## Pd4S in P-421c, (100) surface, 7.8 Å film
vdW-DF-cx results
density of states within about 0.2 eV of the Fermi energy: 0.729 states/eV per atom

## ZrGeO$_{4}$ (zirconium germanate) in I-4m2, (100) face, 5.8 Å thick
PBEsol results
remark: doubtful: it includes the strain energy of another functional's geometry
surface energy σ: 0.82 J m-2

## IrNi$_{2}$Cu$_{2}$Al$_{5}$ in Cm
PBE results
enthalpy of formation: -0.49 eV atom⁻¹

## NbMo$_{3}$C$_{2}$N$_{2}$ in P3m1, P dopant on a N site (P$_\text{N}$) (next to 3 Mo and 3 Nb), 1-in-8 doping, with +1.2% equibiaxial strain parallel to (0001)
PBE results
substitution energy: 1.55 eV

## Mo4S3Te5 in Cm, Se substituting for S (site 3 of 3), 1 in 6
revPBE results
remark: doubtful: it includes the strain energy of another functional's geometry
substitution energy: 0.21 eV

## MgTaVO$_{6}$ in Amm2
PBEsol results
polycrystalline shear wave velocity: 2.171 km s⁻¹
θ$_{D}$ from elastic constants: 290.9 K

## MnP-type PdSi in Pnma, (100) surface, 11.1 Å film
PBE results
density of states within about 0.2 eV of the Fermi energy: 0.369 states/eV per atom

## PdNiGeSi in Pmn21, (010) surface, 11.5 Å film
PBE results
surface energy σ: 1.28 J m-2

## GeSiCSn in P3m1
PBE+D3(BJ) results
density of states within about 0.4 eV of the Fermi energy: 0.091 states/eV per atom

## rock-salt tin selenide (110), 6.3 Å thick
rev-vdW-DF2 results
surface energy σ: 0.64 J m-2

## MoReSe$_{4}$ in Cm, two-dimensional structure, number of layers: 1
LDA results
remark: doubtful: it includes the strain energy of another functional's geometry
enthalpy of formation: -0.40 eV atom⁻¹

## SnGeSeTe (11-20) in R3m, 6.3 Å thick
r2SCAN results
ionization energy: 4.92 eV

## GeSi$_{7}$ in P3m1, Sb dopant on a Ge site (Sb$_\text{Ge}$), substituted fraction x = 1/4
LDA results
remark: doubtful: it includes the strain energy of another functional's geometry
substitution energy: 0.89 eV

## In$_{5}$P$_{3}$As$_{2}$ (11-20) in R3m, 6.4 Å thick
PBE results
CBM depth below vacuum: 4.43 eV

## Hf5N5O2 in C2/m, Ti substituting for Hf (next to 4 N and 2 O), 1 in 15
PBE results
remark: doubtful
substitution energy: 0.40 eV

## Be$_{3}$ZnS$_{2}$Te$_{2}$ (11-20) in R3m, 9.6 Å thick
HSE06 results
computed lowest direct band-gap energy E$_{dir}$: 3.114 eV

## In4AlP4As in Cm
r2SCAN results
hole effective mass (harmonic mean over directions): 0.205 mₑ

## Hg$_{2}$ZnTe$_{3}$ in P1, neutral missing Te atom (v$_\text{Te}$) (site 3 of 6), calculated in a cell of 24 atoms
r2SCAN results
computed largest spacing between adjacent energy levels near the Fermi level: 0.786 eV
computed HOMO-LUMO gap: 0.786 eV

## Al, (0001) film, about 7 Å thick, with Ag for the outermost Al
PBE results
remark: doubtful
density of states within about 0.2 eV of the Fermi energy: 0.500 states/eV per atom

## FeSe (iron selenide) in P4/nmm, two-dimensional structure, number of layers: 1
rev-vdW-DF2 results
remark: doubtful
WF: 4.56 eV
experiment: FeSe (P4/nmm): work function = 5.05 eV (on the (001) face, by laser photoemission, on a cleaved crystal)

## Ti2TaNi6Pt3 in Pmm2, Cu substituting for Ni (site 6 of 6), 16.7% Cu
PBE results
density of states within about 0.4 eV of the Fermi energy: 0.786 states/eV per atom

## WMoTe$_{3}$Se, two-dimensional structure
rev-vdW-DF2 results
remark: doubtful
ionization energy: 5.22 eV

## TiCoNiSi6 in I4mm, (100) surface, 5.5 Å film
r²SCAN+rVV10 results
remark: doubtful
density of states within about 0.2 eV of the Fermi energy: 0.440 states/eV per atom

## CdZn2Se3 in P3m1
LDA results
a-axis length: 4.021 angstrom
unit-cell edge length c: 9.951 angstrom
ρ: 5.721 g/cm³
average nearest-neighbour interatomic distance: 2.434 angstrom
shortest interatomic distance: 2.398 angstrom